Sr4CoWO8 [Cmmm] was studied in PBE+U, where its average volume per atom equals 14.6 A^3/atom.

niobium molybdenum nitride (NbMoN2) [Imm2] ((001)-plane biaxial strain: -1.5%) was studied in r2SCAN, where its average volume per atom equals 10.3 A^3/atom.

MgAu2P [Cmcm] was studied in MACE-MPA-0 (machine-learned potential) (remark: doubtful: it relaxed to a cell whose proportions differ from the given one's by over 8%), where its average volume per atom equals 19.1 A^3/atom.

Within LDA, tantalum oxide (Ta2O5) [Cmmm] is found to have an average volume per atom of 13.4 A^3/atom. Experiment gives Ta2O5 (Pmmm) a volume of 12.73 Å³/atom (diffraction).

barium scandium niobium oxide (Ba2ScNbO6) [Amm2] was studied in r2SCAN, where its average volume per atom equals 14.2 A^3/atom.

potassium sodium chloride (K2NaCl3) [P-3m1] was studied in PBE, where its average volume per atom equals 28.8 A^3/atom.

Within PBE, barium strontium fluoride (BaSrF4) [P4/mmm] is found to have an average volume per atom of 18.6 A^3/atom.

cubic AlF3 ((001)-plane biaxial strain: -2%) was studied in LDA, where its average volume per atom equals 11.0 A^3/atom. When unstrained AlF3 (R-3c) is measured, the volume is 10.92 Å³/atom (diffraction).

Within MACE-MPA-0 (machine-learned potential), magnesium zinc oxide (MgZn2O3) [Cmc21] (ordered Cmc21 structure with 33% unlike-atom pairs) is found to have an average volume per atom of 12.3 A^3/atom.

magnesium zinc sulfide (MgZn2S3) [Imm2] was studied in LDA, where its average volume per atom equals 19.7 A^3/atom.

S2Te2VZr [P-6m2] was studied in LDA (remark: doubtful), where its average volume per atom equals 20.4 A^3/atom.

AlBAs2 [R3m] was studied in r2SCAN+D3(BJ), where its average volume per atom equals 18.1 A^3/atom.

Within AM05, titanium niobium nitride (TiNbN2) [C2/m] is found to have an average volume per atom of 9.9 A^3/atom.

WMo [Cmmm] was studied in vdW-DF2, where its average volume per atom equals 16.9 A^3/atom.

rocksalt CTi [Fm-3m] ((111)-plane biaxial strain: +3%) was studied in GFN1-xTB (tight binding), where its average volume per atom equals 10.2 A^3/atom. Experiment gives unstrained CTi (Fm-3m) a volume of 10.13 Å³/atom (diffraction).

cadmium manganese telluride (CdMnTe2) [I-42d] was studied in SevenNet-0 (machine-learned potential), where its average volume per atom equals 34.1 A^3/atom.